First-principles data

Crystal, Space group, System, Functional, Remark, Result, measured
RhNi2Zn3, P4/mmm, "(101) surface, 8.3 Å film", DFT-HSE06, -, electron work function 4.20 eV, -
K₂NaNbSe₄, I-42m, "(100) surface, 15.9 Å thick film", DFT-HSE06, "doubtful: the cells may differ in a second way, such as a distortion that only some of them made, so their differences needn't come from the stated change", surface energy 0.14 J/m², -
TiV₅Sb₂, P-4m2, -, HSE12s, -, "near-Fermi-level density of states (DOS, window half-width ≈ 0.4 eV) 0.601 states/eV per atom", -
AgCuAu₂Sn₂, Immm, "(100) surface, 6.0 Å thick film", DFT-r2SCAN, -, electron work function 4.49 eV, -
Ag₂SiS₃, Cmc2₁, -, DFT-r2SCAN, -, formation enthalpy -0.48 eV atom⁻¹, -
VNi₁₄Ge, P4/mmm, "v_Ni⁰ (site 1 of 5), pure-element reservoirs, 32-atom supercell", r2SCAN+rVV10, doubtful, energy of formation 1.42 eV, -
NbRu₂RhAl₂, P4mm, -, GAM, -, "near-Fermi-level density of states (DOS, window half-width ≈ 0.2 eV) 0.494 states/eV per atom", -
Ga₂Se₃, C2/m, "ultrathin sheet, number of layers: 2", PBEsol+D3(BJ), -, ionization potential (IP) 5.16 eV, -
Y2IrNi, Fm-3m, "neutral Ir vacancy, 32-atom cell, from the pure elements", DFT-HSE06, doubtful: it includes the strain energy of another functional's geometry, energy of formation 2.13 eV, -
ScHf2Ir9, P4/mmm, "neutral Hf vacancy, 24-atom cell", rMS-RPBEl, -, "near-Fermi-level density of states (DOS, window half-width ≈ 0.4 eV) 0.895 states/eV per atom", -
TiAuAl, I4mm, -, DFT-PBEsol, -, volume 15.9 A^3/atom, -
Cd₃Zn₃SSe₅, P1, "Sᵢ⁰, pure-element reservoirs, 24-atom supercell", vdW-DF3-opt1, doubtful: it includes the strain energy of another functional's geometry, energy of formation 1.13 eV, -
Au₂Zn₂Al, -, "slab cut parallel to the (010) plane, ~14 Å thick, indexed on the ordered crystal's axes, outermost Au replaced by Cu", DFT-HSE06, "doubtful: the cells may differ in a second way, such as a distortion that only some of them made, so their differences needn't come from the stated change", "near-Fermi-level density of states (DOS, window half-width ≈ 0.2 eV) 0.268 states/eV per atom", -
TaNbVO₆, Cm, -, DFT-r2SCAN, -, formation enthalpy -2.84 eV atom⁻¹, -
YPtPdIn, F-43m, "(110) surface, 11.8 Å thick film", rVV10, -, "near-Fermi-level density of states (DOS, window half-width ≈ 0.2 eV) 0.552 states/eV per atom", -
MgZrGa₂, P4/mmm, "Si_Ga, 1 out of 16", DFT-HSE06, -, "near-Fermi-level density of states (DOS, window half-width ≈ 0.4 eV) 0.279 states/eV per atom", -
SrFeGa₄, Pmma, "Al_Ga (4-fold site), 1 out of 16", DFT-HSE06, doubtful: it includes the strain energy of another functional's geometry, energy of substitution -0.13 eV, -
Sn₂Si₅, P1, "B_Si (site 10 of 10), 1 out of 20", DFT-r2SCAN, -, "near-Fermi-level density of states (DOS, window half-width ≈ 0.4 eV) 0.095 states/eV per atom", -
SnSi₄C₃Ge₂, P3m1, -, SCAN, -, "near-Fermi-level density of states (DOS, window half-width ≈ 0.4 eV) 0.141 states/eV per atom", -
ScZr₂Au₆, C2/m, "(010) surface, 23.0 Å thick film", DFT-r2SCAN, -, surface energy 1.03 J/m², -
Si2GeO6, Ima2, -, rigid-ion Morse (force field), doubtful: the cell and its end members may not have kept one structure, energy relative to the composition-weighted average of SiO₂ and GeO₂ in their Ibam forms 13.55 meV atom⁻¹, -
Nb9Te16Se2, Cm, far pair, HSE12, doubtful: it includes the strain energy of another functional's geometry, pair binding energy (negative = bound) -0.089 eV, -
Y₃Pd₂Ga₃Ge, P-62m, "(10-10) surface, 12.7 Å thick film", SCAN+rVV10, doubtful: it includes the strain energy of another functional's geometry, surface energy 1.61 J/m², -
ZrTi₂Co₂Si₃, Cmcm, -, AM05, doubtful: it includes the strain energy of another functional's geometry, energy relative to the composition-weighted average of Zr₃Co₂Si₃ and Ti₃Co₂Si₃ in their Cmcm forms 8.080 meV atom⁻¹, -
RuIrNi₂Al₄, R-3m, "Al_Ir⁰, pure-element reservoirs, 32-atom supercell", AM05, doubtful: it includes the strain energy of another functional's geometry, energy of formation 2.19 eV, -
delta-Al₃Ni₂, P-3m1, "Pd_Al (6-fold site), 1 out of 18", DFT-HSE06, -, "near-Fermi-level density of states (DOS, window half-width ≈ 0.4 eV) 0.278 states/eV per atom", -
Ta₂MoGa, P4/mmm, "Al_Ga, 1 out of 8", DFT-r2SCAN, -, lattice parameter a 3.340 Å; unit cell dimension c 5.937 Å; average bond length at the dopant site (14 nearest neighbors) 2.976 Å; volumetric strain based on volume per atom 0.163 %, -
stannite-type Cu₂HgSnS₄, -, -, PBEsol0, -, calculated largest eigenvalue gap in the neighborhood of the Fermi level 1.236 eV; calculated HOMO-LUMO energy gap ΔE_HL 1.236 eV, "band gap 0.83 eV (powder, UV/Vis/NIR diffuse reflectance)"
NbPtCu4, F-43m, -, DFT-HSE06, -, "near-Fermi-level density of states (DOS, window half-width ≈ 0.4 eV) 0.363 states/eV per atom", -
SnMoSe₃Te, Pm, "ultrathin sheet, thickness 1 layer", r2SCAN+rVV10, -, energy of cleavage 0.34 J/m², -
Zn₃S₂Te, P3m1, -, DFT-HSE06, -, calculated bandgap energy 1.20 eV, -
Ge₂Bi₂Se₅, P-3m1, "ultrathin sheet, thickness 1 layer", evGW0@r2SCAN, -, calculated direct band gap 1.077 eV, -